FeLi2RbO3 (Cmcm) / r²SCAN / magnetic moment 0.00 Bohr magnetons per atom
In3Y2BN6 (Cm) / HSE06@PBE / theoretical band gap 1.18 eV
Sc2LuAl3O9 (Cmmm) / GGA-PBE / m_e* 0.74 mₑ
MnPbCl2I2, isolated sheet / GGA-PBEsol / hole effective mass (harmonic mean over directions) 1.910 mₑ / largest local spin magnetic moment μ_spin 4.406 μ_B
Li6VMn2F18 (P321) / PBE+U / lattice constant a 8.579 Å / lattice parameter c 4.665 Å
cubic perovskite barium iridium trioxide / CHGNet 0.3.0 (machine-learned potential) / bulk modulus B 170 GPa
body-centered cubic molybdenum / r²SCAN / volume per atom 15.6 Å3/atom; vs expt.: volume 15.59 Å³/atom (diffraction)
magnesium metagermanate (I4/mcm), under 7.5 GPa pressure / GGA-PBE / lattice constant a 5.106 Å / lattice parameter c 7.327 Å / density 5.040 g cm⁻³ / average distance from each atom to its closest neighbor 1.932 Å / distance from magnesium to the closest atom in its first coordination shell 2.209 Å / distance from magnesium to the furthest atom in its first coordination sphere 2.209 Å; vs expt.: MgGeO3 (ilmenite, R-3) at ambient pressure: density 4.97 g/cm³
PbSnSi2Ge4 (I-4) / PET-OMat-S (machine-learned potential) / E_form 0.11 eV per atom
Al2Pt4IrMn (R-3m) / PET-OMat-S (machine-learned potential) / E_form -0.52 eV per atom
B13Ge2 (R-3m) / PET-OMAD-S (machine-learned potential) / modulus of rigidity (Hill average) 88.10 GPa / Young's modulus E in the Hill approximation 218.0 GPa / c11 330.7 GPa / c12 142.8 GPa / c13 11.83 GPa / c33 283.3 GPa
germanium (C2/m), under 1.5 GPa pressure / revTPSS / near-Fermi-level density of states (DOS, window half-width ≈ 0.4 eV) 0.412 states/eV per atom
AlGa2P3 (Cc) / LDA / lowest zone-centre optic mode frequency (negative when imaginary) 82.21 cm-1
zinc-blende AlP (F-43m), +0.75% shear strain between [110] and [001] / PBE+D3 / hole effective mass (harmonic mean over directions) 0.349 mₑ
VNb2N3 (Immm) / r²SCAN (remark: doubtful) / volume per atom 10.3 Å3/atom
delafossite AgInO2 (R-3m) / PET-OMat-S+D3(BJ) (machine-learned potential) (remark: without LO-TO splitting) / highest-frequency Γ mode without LO–TO splitting 583 cm-1; vs expt.: highest zone-centre phonon 614 cm⁻¹ (3-layer polytype, powder, Raman)